DFT results

1T-MoTe2 in P-3m1 | vdW-DF3-opt2 | formation energy -0.08 eV per atom [measured: MoTe2 (P21/m): formation enthalpy = -84 kJ/mol (powder, 298.15 K, quoted from O'Hare and Hope)]